Simulation summary

Crystal, Space group, Case, Functional, Remark, Result, experiment
PbSi5C6, P3m1, -, r2SCAN, -, electron band mass 0.42 m0, -
AgCuAl, P3m1, -, WC, -, electronic density of states near the Fermi level (within about 0.2 eV) 0.296 states/eV per atom; average Fermi velocity 9.283 10⁵ m/s, -
Na3InF6, Fm-3m, -, WC, doubtful, hole conductivity effective mass (directional harmonic mean) 3.362 m0, -
Pd6GeSi2, "P-62m, No. 189", +1.5% axial strain in the [11-20] direction, PBEsol, -, "electronic density of states near the Fermi level (within about 0.2 eV) 0.223 states/eV per atom; strain energy Es 0.969 meV/atom; uniaxial stress (+ tensile, − compressive) 1.389 GPa", -
Hf2ZrTiO8, "P-42m, No. 111", "(001) biaxial strain, ε = -2.4%", HSEsol, -, calculated Eg 5.0 eV, -
ordered Si1.5Ge0.5C, "P3m1, No. 156", -, PET-OMAD-S (machine-learned potential), without LO-TO splitting, maximum zone-center phonon frequency (no LO-TO splitting) 858 cm-1, -
Sn4GeS3Te2, "R3m, No. 160", "(0001) biaxial strain, ε = -1%", PET-OMAD-S (machine-learned potential), -, strain energy Es 0.860 meV/atom; mean in-plane stress σ∥ (positive = tensile) -0.559 GPa, -
Hf2TiO6, "P-3m1, No. 164", -, PBE, doubtful: it includes the strain energy of another functional's geometry, formation energy per atom -3.3 eV/atom, -
Si4CGe3, "Amm2, No. 38", +1% axial strain in the [010] direction, revPBE, -, calculated Eg 0.0 eV, -
NiSi3P4, "I-42m, No. 121", at 6 GPa, PBE, -, volumetric strain -4.995 %, -
W2MoN3, "P-6m2, No. 187", -, PBE, -, C33 642.8 GPa; C44 81.38 GPa, -
ordered WS1.5Se0.5, "P3m1, No. 156", -, r2SCAN, doubtful: it includes the strain energy of another functional's geometry, formation energy per atom -0.8 eV/atom, -
HfZrRuN3, "P-3m1, No. 164", -, MACE-MPA-0 (machine-learned potential), -, V/N 11 Å³/atom, -
Sn2CSiO8, "C2, No. 5", "+3% equibiaxial strain in (100), other strain components zero", HSE06@PBE, -, calculated Eg^dir 4.239 eV, -
LiGe2N3, Cmc21, -, PBEsol, -, hole conductivity effective mass (directional harmonic mean) 0.815 m0, -
ZrPtS4, -, "freestanding sheet, uniaxial strain of -2% in the sheet plane, transverse to the shortest primitive vector", PBEsol, without LO-TO splitting, maximum zone-center phonon frequency (no LO-TO splitting) 343 cm-1, -
L10 PtZn, -, -, PBE, -, electronic density of states near the Fermi level (within about 0.2 eV) 0.226 states/eV per atom; average Fermi velocity 11.34 10⁵ m/s, -
BaSrTi2O6, Fm-3m, -, PBE, -, formation energy per atom -3.1 eV/atom, -
GeS, Pnma, on the lattice of GeSe, rev-vdW-DF2, -, bulk elastic modulus 12 GPa, "unstrained GeS (alpha-SnS type, Pnma): bulk modulus = 40.7 GPa"
nitratine (nitrate of soda), "R-3c, No. 167", "-3% equibiaxial strain in (0001), other strain components zero", PBE+D3, -, strain energy Es 6.999 meV/atom; mean in-plane stress σ∥ (positive = tensile) -3.147 GPa, -
Mg8S4Se3Te, "P3m1, No. 156", "(0001) biaxial strain, ε = +2.25%", r2SCAN, -, strain energy Es 7.155 meV/atom; mean in-plane stress σ∥ (positive = tensile) 2.034 GPa, -
Bi2S2Te, "I4/mmm, No. 139", at 2 GPa, SCAN, -, V/N 27 Å³/atom, -
ordered Hf0.5Zr0.5N, "C2/m, No. 12", "C2/m site ordering, fraction of unlike pairs = 50%", PBE, -, V/N 12 Å³/atom, -
AlInGa2O6, "R3, No. 146", -, PBEsol, doubtful, hole conductivity effective mass (directional harmonic mean) 1.709 m0, -
PtNi3GeSi3, "Pm, No. 6", -, LDA, -, electronic density of states near the Fermi level (within about 0.2 eV) 0.290 states/eV per atom, -
ZrRu3C, "Pm-3m, No. 221", -, PBE, -, V/N 14 Å³/atom, -
ordered Mg0.25Zn0.75O, "P3m1, No. 156", -, rigid-ion Morse (force field), without LO-TO splitting, maximum zone-center phonon frequency (no LO-TO splitting) 678 cm-1, -
indium(III) arsenide, "F-43m, No. 216", at 3 GPa, LDA, -, calculated Eg 0.0 eV, "InAs (cubic, F-43m) at ambient pressure: band gap = 0.36 eV (300 K)"
Fe2Co5, "I4/mmm, No. 139", -, PET-OMat-S (machine-learned potential), -, formation energy per atom 0.0 eV/atom, -
Hf3Nb2, "P3m1, No. 156", -, PBEsol, -, mass density 11.92 g/cc; avg. NN distance rNN 3.019 angstrom; a-axis length 3.053 angstrom; lattice constant c 24.90 angstrom; Nb-site bond length averaged over the 12 nearest neighbours 3.033 angstrom, -
Bi2Te2S, "R-3m, No. 166", -, PET-OMAD-S+D3(BJ) (machine-learned potential), -, V/N 29 Å³/atom, volume = 32.48 Å³/atom (diffraction)
InGaSe2, P3m1, +0.75% biaxial strain in the (0001) plane, optB88-vdW, -, calculated Eg^dir 0.381 eV, -